When a neutral Co-on-Ni antisite in CoNi2Si6 [Immm] (36-atom cell, from the pure elements) is calculated with DFT-PBEsol, the formation enthalpy is -0.53 eV.
We ran DFT-HSE06 on orthorhombic Al4 As3 P1 [Amm2, no. 38] and found that its theoretical largest energy gap near the Fermi level is 1.984 eV and its theoretical ε(lowest unoccupied) − ε(highest occupied) is 1.984 eV.
When Zn at the Cu position (Zn(Cu)) (6-fold site) in cubic titanium copper oxide (Ti4Cu2O) [F-43m, no. 216] (substituted fraction x = 1/8) is calculated with DFT-PBEsol, the substitution energy is -0.28 eV.
We ran HSE06@PBE on a (11-20)-oriented surface of trigonal aluminum gallium nitride (AlGaN2) [P3m1, no. 156] (t_film = 4.8 Å) and found that its theoretical band gap E_g is 2.72 eV.
We ran DFT-PBE on a two-dimensional crystal of monoclinic Co1 Mo1 S2 Se2 [Cm, no. 8] (1L) and found that its net spin moment is 0.14 Bohr magnetons per atom.
We ran DFT-PBEsol on a (010)-oriented surface of orthorhombic hafnium titanium carbide (HfTiC) [Cmmm, no. 65] (t_film = 11.5 Å) and found that its N(E) within ~0.2 eV of E_F is 0.682 states/eV per atom.
When monoclinic zirconium silicate [P2, no. 3] is calculated with HSE06@PBE, the theoretical band gap E_g is 6.69 eV. When ZrSiO4 (I41/amd) is measured, the band gap is 7.1 eV (estimate from synchrotron-excited luminescence spectra).
We ran rev-vdW-DF2 on a neutral S vacancy (V(S)) (next to 2 Sb) in monoclinic Bi1 S3 Sb1 [Cm, no. 8] (vs. pure elements, 30 atoms/cell) (remark: doubtful: it includes the strain energy of another functional's geometry) and found that its formation enthalpy is 1.46 eV.
When the (11-20) surface of In2NP [P3m1] (7.8 Å film) is calculated with DFT-PBE, the ionization potential is 5.26 eV.
We ran DFT-PBE on a (001)-oriented surface of tetragonal titanium niobium nitride (Ti2NbN3) [I4/mmm, no. 139] (t_film = 19.2 Å) and found that its work function φ is 3.18 eV.
When orthorhombic Fe-Co-Ni compound Fe2Co2Ni [Imm2, no. 44] is calculated with DFT-PBE, the ρ_calc is 8.513 g cm⁻³, the mean nearest-neighbour distance is 2.494 angstrom, the unit-cell edge length a is 2.527 angstrom, the length of lattice vector b is 3.466 angstrom, the c-axis length is 12.84 angstrom and the average distance from Ni to its 12 nearest neighbors is 2.511 angstrom.
We ran SevenNet-l3i5 (machine-learned potential) on a (100)-oriented surface of orthorhombic titanium orthosilicate [Cmmm, no. 65] (t_film = 6.2 Å) and found that its surface energy γ is 0.41 J m⁻².
We ran DFT-PBEsol on a (110)-oriented surface of rutile zinc fluoride [P42/mnm, no. 136] (t_film = 6.7 Å) and found that its surface energy γ is 0.42 J m⁻².
When orthorhombic Bi2 Ge1 O5 [Cmc21, no. 36] is calculated with DFT-HSE06, the theoretical largest energy gap near the Fermi level is 3.763 eV and the theoretical ε(lowest unoccupied) − ε(highest occupied) is 3.763 eV. In experiments on Bi2 Ge1 O5 (orthorhombic, Cmc21), the optical gap is 3.35 eV (powder, nanostructure, from absorption edge near 370 nm, nanosheet microflowers, UV-vis diffuse reflectance).
When ZrSnSe4 [P2/m] is calculated with DFT (LDA), the N(E) within ~0.2 eV of E_F is 0.261 states/eV per atom.
When a (010)-oriented surface of monoclinic Ge1 Si1 [Cm, no. 8] (H-passivated thin film, t = 3.9 Å) is calculated with PET-MAD-S 1.6 (machine-learned potential), the γ (relative to bulk and molecular H2) is 0.324 J m⁻².
When a two-dimensional crystal of S7 Se3 Sn5 is calculated with DFT-PBEsol (remark: doubtful), the ionization potential is 6.22 eV.
We ran DFT-PBE on Ge at the N position (Ge(N)) (next to 2 Sc and 4 Y) in tetragonal yttrium scandium indium nitride (YSc3InN5) [I4mm, no. 107] (substituted fraction x = 1/25) (remark: doubtful: it includes the strain energy of another functional's geometry) and found that its substitution energy is 6.85 eV.
We ran DFT-PBE on the (010) surface of Ru2CoNi3Al6 [Cmmm] (12.5 Å film) and found that its work function φ is 4.85 eV.
We ran HSE06+D3(BJ)-ATM on a two-dimensional crystal of β-indium monoselenide [P63/mmc, no. 194] (2-layer) and found that its theoretical E_g (direct) is 1.905 eV. Experiment gives bulk InSe (P63/mmc) a band gap of 1.27 eV (300 K, optical absorption).
We ran DFT-r2SCAN on Bi at the Sn position (Bi(Sn)) in trigonal molybdenum tin silicide (MoSnSi) [P3212, no. 153] (substituted fraction x = 1/9) and found that its theoretical ε(lowest unoccupied) − ε(highest occupied) is 0.000 eV.
We ran DFT-PBEsol on a (101)-oriented surface of bct indium (t_film = 16.2 Å) and found that its mean nearest-neighbour distance is 3.264 angstrom and its vertical distance between the film's topmost and bottommost nuclei is 13.50 angstrom.
We ran DFT-PBE on orthorhombic zirconium titanium silicide (ZrTiSi4) [F222, no. 22] and found that its average volume per atom is 15.5 Å3/atom.
When a (100)-oriented surface of orthorhombic Al2 B1 N3 [Cmc21, no. 36] (t_film = 13.4 Å) is calculated with DFT (LDA) (remark: doubtful: it includes the strain energy of another functional's geometry), the surface energy γ is 2.94 J m⁻².